- Ge2 Ta1 (space group I4/mmm): r2SCAN+rVV10 volume 16 Å³/atom; vs experiment: Ge2 Ta1 (P6222): volume = 15.79 Å³/atom (diffraction)
- As1 Ba2 Ge1 Sb1 (space group P21/m): PET-OMat-S (machine-learned potential) volume 35 Å³/atom
- PbMg7S6Se2 (space group P3m1): r²SCAN volume 25 Å³/atom
- Al3 As8 Ga5 (space group Cm): r²SCAN volume 23 Å³/atom
- AsOF (space group Cc), +2% biaxial strain in the (100) plane: PET-OMat-S+D3(BJ) (machine-learned potential) volume 17 Å³/atom
- Cr1 Mo1 N4 V2 (space group P3m1), ordered, space group P3m1, 4% unlike pairs: SevenNet-l3i5 (machine-learned potential) volume 9 Å³/atom
- Cu1 Sb1 Se1 (space group Pmn21): MACE-MPA-0 (machine-learned potential) volume 22 Å³/atom
- Cr1 Ni6 Sb1 (space group P4/mmm), under uniaxial strain of -0.8% in the [110] direction: GGA-PBEsol volume 12 Å³/atom
- C5H9NSe3S (space group P1): r2SCAN+D3(BJ) volume 13 Å³/atom
- Al4 Ga1 N5 (space group I4/m), under uniaxial strain of -3% in the [100] direction: GGA-PBEsol volume 8 Å³/atom
- Co1 Pt5 Si3 (space group I-4m2): GGA-PBEsol volume 15 Å³/atom
- As1 B2 Ga2 N3 (space group P3m1), 6 GPa: DFT-LDA (remark: doubtful: it relaxed to a cell whose proportions differ from the given one's by over 8%) volume 10 Å³/atom
- O4 Ru1 (space group C2/c): rev-vdW-DF2 volume 15 Å³/atom
- Mg6STe5 (space group P3m1): DFT-LDA volume 30 Å³/atom
- Ge1 Pt1 Ta1 (space group P21/m): MS-PBEl volume 16 Å³/atom
- Re1 S2 Se4 Ti2 (space group P3m1): rev-vdW-DF2 volume 21 Å³/atom
- Cs2Lu2Bi2S (space group I4/mmm), +2.4% uniaxial strain along [100]: r²SCAN volume 39 Å³/atom
- NiCu3Al (space group I4mm): HSE volume 12 Å³/atom
- Al1 As1 In1 P1 (space group P3m1): r2SCAN0 volume 24 Å³/atom
- BaNbSb2O8 (space group P-3m1): MACE-MPA-0 (machine-learned potential) volume 18 Å³/atom
- Cu2 Se4 Sn1 Sr1 (space group I-42m), 2 GPa: PET-OMAD-S (machine-learned potential) volume 23 Å³/atom
- Cu1 Sr1 (space group I4/mmm): HSE volume 34 Å³/atom
- Ta3Tl2S6 (space group R32): HSE volume 22 Å³/atom
- Ba1 Co2 O6 Sr1 (space group P4/mmm), P4/m before relaxation: GGA-PBEsol volume 11 Å³/atom